Simulation summary

Crystal  Space group  System  Theory  Remark  Result  experiment
monoclinic lutetium scandium tantalum oxide (LuScTa2O8)  P2  -  DFT (PBE)  -  calculated Eg 4.05 eV  -
Li2CdSnS4  Pmn21  +2.4% biaxial strain in the (001) plane  DFT-LDA  -  mh* (harmonic average over directions) 0.550 m_e  -
hcp Co  P6_3/mmc  ε_biax = -1.5% in the (0001) plane  r2SCAN meta-GGA  -  net magnetic moment μ 1.78 μ_B/atom  unstrained Co (P63/mmc): saturation moment per atom = 1.72 μB (from saturation magnetisation)
hexagonal tantalum tin sulfide (TaSnS2)  P6_3/mmc  ε_biax = +1% in the (0001) plane  DFT (PBEsol)  -  average volume per atom 20.7 Å^3/atom  unstrained TaSnS2 (P63/mmc): volume = 20.49 Å³/atom (diffraction)
BiSbO4  P-4m2  at 4 GPa  DFT (PBE)  -  average volume per atom 12.8 Å^3/atom  BiSbO4 (C2/c) at ambient pressure: volume = 12.86 Å³/atom (293 K, diffraction)
tetragonal lead strontium titanium oxide (PbSrTi2O6)  I-42m  -  revPBE  doubtful  mh* (harmonic average over directions) 1.628 m_e  -
SnSi2O6  C222  -  HSEsol  -  calculated direct gap Eg,dir 4.910 eV  -
tetragonal ZrO2  -  uniaxial strain ε = +1.2% along [110]  DFT (PBEsol)  doubtful  mh* (harmonic average over directions) 1.438 m_e  -
HfTiSn2O8  P3m1  +0.5% uniaxial strain along [0001]  MACE-MPA-0 (machine-learned potential)  -  average volume per atom 28.8 Å^3/atom  -
Al4TeSe2S  P3m1  -  PBE+D3(BJ)  -  K0 30 GPa  -
rhombohedral CrNbCSi  R3m  -  DFT (PBEsol)  -  average volume per atom 12.2 Å^3/atom  -
Cd2SSe  R3m  -  HSE06@PBE  -  calculated Eg 1.54 eV  -
rhombohedral cadmium zinc tin oxide (CdZnSn2O6)  R3  -  DFT-LDA  -  calculated direct gap Eg,dir 1.419 eV  -
MgZnAl4O8  F-43m  -  DFT (PBEsol)  -  lowest ω_opt(Γ) (< 0 if imaginary) 202.4 cm⁻¹; relative permittivity εr (electronic contribution, averaged over directions) 3.272; orientationally averaged refractive index in the long-wavelength limit 1.809; birefringence (ne − no) 0.000  -
paraelectric LiNbO3  -  pressurized to 4 GPa  GLLB-SC  -  calculated Eg 5.05 eV  LiNbO3 (trigonal, R3c) at ambient pressure: band gap = 4.0 eV
CrB-type SrSi  Cmcm  -  DFT-LDA  -  DOS within ~0.2 eV of EF 0.394 states/eV per atom  -
SnZn2CdO4  Pm  -  DFT (PBE)  -  average volume per atom 14.6 Å^3/atom  -
Ba5P4  Pnma  +1.6% uniaxial strain along [001]  CHGNet 0.3.0+D3(BJ) (machine-learned potential)  doubtful  average volume per atom 31.9 Å^3/atom  unstrained Ba5P4 (Pnma): volume = 32.10 Å³/atom (diffraction)
rhombohedral zirconium hafnium nitride (Zr3Hf3N8)  R-3m  -  BLYP  -  heat of formation -1.67 eV atom⁻¹  -
cubic intermetallic TiAgAl2  Fm-3m  -  DFT (PBE)  -  net magnetic moment μ 0.18 μ_B/atom  -
Zn2Al3InSe8  C2  -  PET-MAD-S 1.6 (machine-learned potential)  -  average volume per atom 24.9 Å^3/atom  -
monoclinic Ta4Se7S  Cm  -  PBE+D3(BJ)  -  mean Ta-site bond distance (CN = 6) 2.581 Å  -
Zr4Al2CO  P-3m1  -  MACE-MPA-0 (machine-learned potential)  -  average volume per atom 16.8 Å^3/atom  -
TaN  P63/mmc  -  r2SCAN meta-GGA  -  DOS within ~0.2 eV of EF 0.239 states/eV per atom; Fermi velocity averaged over the Fermi surface 5.065 10⁵ m/s  -
rhombohedral scandium aluminum oxide (ScAlO3)  R3c  -  rSCAN  doubtful: it includes the strain energy of another functional's geometry  heat of formation -3.60 eV atom⁻¹  -
Zr2N2S  P63/mmc  -  DFT (PBEsol)  -  average volume per atom 14.2 Å^3/atom  volume = 14.47 Å³/atom (diffraction)
trigonal PbSiGe2  P3m1  ε_biax = -0.75% in the (0001) plane  DFT (PBE)  -  unit-cell parameter a 4.167 Å; c-axis length 7.119 Å; density 5.902 g/cm³; mean nearest-neighbor separation 2.510 Å; shortest Pb–X distance (X in the first shell) 2.682 Å; d_max from Pb to its first coordination shell 2.786 Å  -
monoclinic indium aluminum arsenide (In6AlAs7)  Cm  uniaxial strain ε = +1.6% along [100]  MACE-MPA-0 (machine-learned potential)  -  E_strain 0.882 meV per atom; uniaxial stress (tension positive) 0.624 GPa  -
ZrVCN  P4/mmm  on the lattice of ZrNbCN  WC  -  calculated Eg 0.00 eV  -
orthorhombic Pb4SSe3  Pmm2  Pmm2 starting configuration  r²SCAN+rVV10  -  calculated direct gap Eg,dir 0.564 eV  -
tetragonal PrLiOS  P4/nmm  -  CHGNet 0.3.0 (machine-learned potential)  -  K0 60 GPa  -
BaPbO3  Imma  -  HSE06@PBE  doubtful: the k-points may have missed a band edge, or a crossing of bands  calculated Eg 0.48 eV  -